Computed values

B2 CaPd, (110) facet, 12.3 Å film by DFT-HSE06 -> theoretical energy gap 0.0 eV
Co4Pt [I4/m] by DFT-PBEsol -> compression modulus 244 GPa
TiPd [P4/mmm], (110) facet, 9.9 Å film by DFT-r2SCAN -> D(E) averaged from about 0.2 eV below to about 0.2 eV above EF 1.477 states/eV per atom
Ga2TeS, neutral S_Te center in a sheet, 32-atom cell, from the pure elements by DFT-HSE06 (remark: doubtful: it includes the strain energy of another functional's geometry) -> formation energy E_f -0.6 eV
ZnS [P3m1], Be_Zn center (site 5 of 8), 1 in 24 by ωB97X -> theoretical largest gap near EF 8.121 eV, theoretical energy gap between occupied and unoccupied states 8.121 eV [observed: undoped ZnS (phase not stated): band gap = 3.54 eV (bulk)]
MgZrNi2 [Fm-3m], (110) facet, 4.4 Å film by DFT-HSE06 -> work function 3.6 eV
NbS3-I [P-1] by GW (G0W0@r²SCAN) -> theoretical largest gap near EF 0.989 eV, theoretical energy gap between occupied and unoccupied states 0.989 eV [observed: band gap = 1.0 eV (photoconduction edge)]
cubic BP, Te_B center, 1 in 27 by HISS -> theoretical energy gap between occupied and unoccupied states 0.000 eV
MgPtIn4 [I4/mcm] by SCAN+rVV10 -> D(E) averaged from about 0.4 eV below to about 0.4 eV above EF 0.363 states/eV per atom
AgGa6Sn [P4/mmm], Au_Ag center, 1 in 4 by DFT (LDA) (remark: doubtful: it includes the strain energy of another functional's geometry) -> energy of substitution -0.4 eV
FePtNi2 [P4/mmm], neutral Fe_Ni center, 32-atom cell by r²SCAN+rVV10 -> D(E) averaged from about 0.4 eV below to about 0.4 eV above EF 0.602 states/eV per atom, spin polarization near EF -59.89 %, total magnetization of the cell 44.39 Bohr magnetons, maximum local spin moment 3.365 Bohr magnetons
Ba3Sr [C2/m] by vdW-DF -> D(E) averaged from about 0.2 eV below to about 0.2 eV above EF 1.286 states/eV per atom